DFT results

BaAu₂AlGe (#129); r2SCAN; average volume per atom 22.6 Å³/atom
Li4InSbO6 (C2); r2SCAN; average volume per atom 10.0 Å³/atom
ordered Cs₀.₅Li₀.₅ZnH₃ (#15); r2SCAN; average volume per atom 16.7 Å³/atom
Mg2PtCu (Fm-3m); r2SCAN; average volume per atom 15.3 Å³/atom
C₁₅H₁₆ClN₃O₄ (#2); r²SCAN+rVV10; average volume per atom 9.5 Å³/atom
La₃Y₂Sc (#65); r2SCAN; average volume per atom 34.2 Å³/atom
Zr₃AlS (#63); r2SCAN; average volume per atom 20.2 Å³/atom
ordered PbI₀.₇₅Br₁.₂₅ (#156); r²SCAN+rVV10; average volume per atom 37.7 Å³/atom
Y₂Cu₄AgGa₃ (#115); r2SCAN; average volume per atom 17.2 Å³/atom
Li₂NbO₃ (#71); r2SCAN; average volume per atom 9.1 Å³/atom
NpCl₄ (#12); r²SCAN+rVV10; average volume per atom 26.7 Å³/atom; vs experimental value: NpCl4 (I41/amd): volume 25.38 Å³/atom (diffraction)
TlPO₄·H₂O (#2); r2SCAN; average volume per atom 10.8 Å³/atom
Hf₃Se₄ (#176); r2SCAN; average volume per atom 24.3 Å³/atom
SrPtCuAl₅ (#44); r2SCAN; average volume per atom 18.4 Å³/atom
BaV(SO4)2 (R-3); r²SCAN+U; average volume per atom 13.0 Å³/atom
Pt₂AuGe₄ (#166); r2SCAN; average volume per atom 18.4 Å³/atom
C₁₂H₈Cl₆O₂ (#2); r²SCAN+rVV10; average volume per atom 12.7 Å³/atom
Re₇B₃ (#186); r2SCAN; average volume per atom 11.9 Å³/atom
Ag₂PbF₆ (#2); r²SCAN+rVV10; average volume per atom 15.2 Å³/atom
C₁₀H₁₅Br₂Cl₃O (#4); r²SCAN+rVV10; average volume per atom 11.5 Å³/atom
BaAgGaSn2 (I-4m2); r2SCAN; average volume per atom 27.3 Å³/atom
CoNiPd₄ (#65); r2SCAN; average volume per atom 13.8 Å³/atom
RbPuTe₄ (#125); r²SCAN+rVV10; average volume per atom 35.9 Å³/atom
ordered Rb₀.₅K₀.₅ClF₄ (#82); r2SCAN; average volume per atom 16.4 Å³/atom
Ag₂Au₈Al₃ (#65); r2SCAN; average volume per atom 18.6 Å³/atom
Pb₂Cu₃Cl₈ (#12); r²SCAN+rVV10; average volume per atom 23.9 Å³/atom
Nd₂Zr₂O₅S₂ (#139); r2SCAN; average volume per atom 17.5 Å³/atom
Bi₂F₇ (#11); r²SCAN+rVV10; average volume per atom 14.6 Å³/atom
Sc₈IrCu₂ (#12); r2SCAN; average volume per atom 20.2 Å³/atom
NaMgTeI (#156); r²SCAN+rVV10; average volume per atom 33.1 Å³/atom
ZrPd₅Si (#123); r2SCAN; average volume per atom 15.7 Å³/atom
MgAu₅ (#12); r2SCAN; average volume per atom 17.4 Å³/atom